r2SCAN+rVV10 predicts that Al4ScRbCSe6 (space group F-43m) has a bulk elastic modulus of 74 GPa.
r2SCAN+rVV10 gives AgBa6S5 (space group C2/m) a total magnetic moment per atom of 0.0 Bohr magnetons per atom.
r2SCAN predicts that a (130)-oriented surface of CrB-type nickel monoboride (no spin) has a γ_surf of 2.0 J/m².
r2SCAN predicts that Ti5Ta3Al2B8C2 (space group P63/mmc) (species: O2) has an energy released on O2 uptake of 10.64 eV per molecule and a first-step O2 uptake by mass of 2.5 %.
r2SCAN+rVV10 predicts that a (10-11)-oriented surface of Zr6SiBr12 (space group R-3) has a γ_surf of 0.2 J/m².
DD-RSH-CAM with spin-orbit coupling predicts that Ag2LiSbS4 (space group Pmn21) has a theoretical minimum direct energy gap less the fundamental gap with the dielectric-dependent range-separated hybrid DD-RSH-CAM of 0.00 eV.
r2SCAN predicts that the (331) surface of NbTcTe (space group F-43m) (remark: may be polar) has a γ_surf of 1.8 J/m².
r2SCAN+rVV10 gives In2MgSe2S2 (space group Imma) a total magnetic moment per atom of 0.0 Bohr magnetons per atom.
HSE06 predicts that gruzdevite (Hg3Cu6Sb4S12) has a total magnetic moment per atom of 0.0 Bohr magnetons per atom.
a learned potential, on slabs that it relaxed and DFT didn't predicts that Hg9Te (space group R3m) has a mean surface energy γ of the equilibrium morphology (slabs relaxed by ML force field, not by DFT) of 0.39 J/m², a fractional contribution of the dominant facet family to the Wulff surface area, using MLFF-relaxed rather than DFT-relaxed slabs of 34 %, a Wulff shape flatness (MLIP-relaxed slabs, no DFT relaxation) of 1.14, an elongation of the Wulff construction from slabs optimized with a machine learning interatomic potential but not with DFT of 1 and a sphericity Ψ of the Wulff construction from slabs optimized with a machine-learned interatomic potential and not with DFT of 0.94.
HSE06 predicts that Ba3CaAl8O16 (space group P-31m) has a theoretical energy gap of 6.2 eV.
r2SCAN+rVV10 gives K3NaIr8Zn4Ge8 (space group P4mm) an average volume per atom of 20 Å³/atom.
HSE06 predicts that Y4O4(O2)F2 (space group R-3m) has a theoretical energy gap of 5.0 eV.
DD-RSH-CAM with spin-orbit coupling gives chalcopyrite copper aluminum sulfide a theoretical minimum direct energy gap less the fundamental gap with the dielectric-dependent range-separated hybrid DD-RSH-CAM of 0.00 eV.
r2SCAN+U gives V2CdPbO8 (space group C2/m) a bulk elastic modulus of 68 GPa.
r2SCAN+rVV10 gives Ho2(SeO3)3 (space group P63/m) (remark: 4f moments left out) a total magnetic moment per atom of 0.0 Bohr magnetons per atom.
r2SCAN predicts that the (10-10) surface of ZrNb2N3 (space group P63/mmc) (remark: on (10−10), next to Nb) has a dissociation barrier of adsorbed N2 (r2SCAN) of 0.90 eV and a N2 dissociated-state energy with the fragments next to each other (r2SCAN meta-GGA) of -1.95 eV.
r2SCAN gives the (310) surface of Th3Pd2Ge4 (space group C2/m) a γ_surf of 1.1 J/m².
HSE06 predicts that CaLiNaI4 (space group Pnma) has a theoretical lowest direct bandgap of 4.99 eV.
r2SCAN gives Al8Nb3Ti (space group P4mm) a total magnetic moment per atom of 0.0 Bohr magnetons per atom.
r2SCAN gives Zr4N5H (space group I4) a theoretical energy gap of 0.0 eV.
r2SCAN+U+rVV10 gives Sn3Ti5F30 (space group P1) a ρ_calc of 3.19 g/cm³.
G0W0 from r2SCAN gives Pt4Br7F9 (space group P2) a one-shot GW band gap of 2.64 eV.
r2SCAN predicts that TcSc (space group Pm-3m) (remark: the magnetic order is undecided) has a maximum local magnetic moment of 0.26 μ_B, a magnetization of 0.00 T, an absolute DOS spin polarization at EF of 0.00 % and an energy advantage of parallel spin alignment over the best alternative arrangement of -0.6 meV per magnetic atom.
r2SCAN predicts that Tl2Cd4Hf6N3 (space group P-3m1) has a total magnetic moment per atom of 0.0 Bohr magnetons per atom.
In the lab, TeO2 (P41212) shows a smallest direct gap of 3.79 eV (alpha-TeO2 (paratellurite), powder, diffuse reflectance spectroscopy) and an optical gap of 3.75 eV (α). HSE06 gives paratellurite (tellurium dioxide) a theoretical lowest direct bandgap of 4.21 eV and a theoretical SOC-corrected band gap of 4.06 eV.
r2SCAN+rVV10 gives CuLu2CsTeSe3 (space group Cmcm) a modulus of elasticity in shear of 30 GPa and a Young modulus of 74 GPa.
r2SCAN gives a (100)-oriented surface of Ga2Si2O7 (space group C2/c) a γ_surf of 0.9 J/m².
HSE06 gives HfZnLa2O6 (space group P21/c) an average volume per atom of 13 Å³/atom.
r2SCAN predicts that a (1-10)-oriented surface of Al5Ir3Os6FeTa2ZrHf2 (space group P1) (no spin) (remark: may be polar) has a γ_surf of 3.0 J/m².
r2SCAN predicts that Ta4Cu3O12 (space group R32) has an E_form of -2.4 eV per atom.
r2SCAN predicts that a (21-30)-oriented surface of Mo2Nb3ScN6 (space group P-6) has a γ_surf of 2.8 J/m².